Within HSE06@PBE, cubic potassium hexachlorotellurate is found to have a theoretical smallest direct gap of 3.510 eV.
Within DFT-PBE, NaBaTiBiO6 (space group F-43m) (uniaxial [001] strain of -2%) is found to have a density of 6.293 g/cm³, a mean distance to the nearest neighbour of 2.159 Å, a shortest distance from O to its first shell of neighbours of 1.932 Å, a longest distance from O to its first shell of neighbours of 2.116 Å and a mean transverse strain of 0.444 %.
SbTiNbO<sub>6</sub> (space group P-1, no. 2) (+1% biaxial strain in the (001) plane) was studied in DFT-r2SCAN (remark: doubtful), where its electron effective mass equals 1.77 m_e.
Within DFT-r2SCAN, Cd<sub>7</sub>Se<sub>2</sub>Te<sub>5</sub> (space group R3m, no. 160) is found to have a formation energy of -0.6 eV/atom.
Within MACE-MPA-0 (machine-learned potential), the Au-Cu-Sn compound AuCuSn<sub>8</sub> (space group C222, no. 21) (-2% uniaxial strain along [100]) is found to have an energy relative to the unstrained cell of 1.233 meV/atom and a uniaxial stress, positive in tension of -0.771 GPa.
Within DFT-PBEsol, the zirconium niobium oxide ZrNbO<sub>4</sub> (space group P4/mmm, no. 123) (+2.4% uniaxial strain along [001]) is found to have a density of states within about 0.2 eV of the Fermi level of 0.761 states/eV per atom.
Within MACE-MPA-0 (machine-learned potential), copper (space group I4/mmm, no. 139) is found to have a volume of 12 Å³/atom. As measured, Cu (Fm-3m) has a volume of 11.60 Å³/atom (diffraction).
FeZnSSe (space group Cm, no. 8) (+1.6% biaxial strain in the (001) plane) was studied in vdW-DF-cx, where its magnetic moment equals 0.0 μB/atom.
the iron cobalt zinc silicide FeCoZnSi (space group F-43m, no. 216) (at 3 GPa) was studied in SCAN, where its magnetic moment equals 1.0 μB/atom.
Pd3As (space group I-4) (on the lattice of Pd3P) was studied in DFT-PBEsol, where its density of states within about 0.4 eV of the Fermi level equals 0.384 states/eV per atom.
sodium germanate (space group Cmc2<sub>1</sub>, no. 36) was studied in DFT-r2SCAN (remark: doubtful: it includes the strain energy of another functional's geometry), where its formation energy equals -2.0 eV/atom.
Zn<sub>2</sub>SnGeO<sub>6</sub> (space group R3, no. 146) (-1.2% biaxial strain in the (0001) plane) was studied in PET-OMat-S (machine-learned potential), where its energy relative to the unstrained cell equals 3.537 meV/atom and its mean in-plane stress, positive in tension equals -4.314 GPa.
ZnCo2Ge (space group Fm-3m) was studied in DFT-PBE (remark: doubtful), where its spin polarisation near the Fermi level equals 15.21 %.
GeSi<sub>2</sub>O<sub>6</sub> (space group C2, no. 5) was studied in PBE+D3(BJ), where its theoretical smallest direct gap equals 4.789 eV.
Within RPBE, the gallium hafnium oxide Ga<sub>4</sub>HfO<sub>8</sub> (space group C2/m, no. 12) (remark: doubtful: it includes the strain energy of another functional's geometry) is found to have a formation energy of -2.0 eV/atom.
Within DFT-PBE, the Ag-Co-Ni compound AgCo<sub>2</sub>Ni (space group I4/mmm, no. 139) is found to have a magnetic moment of 1.0 μB/atom.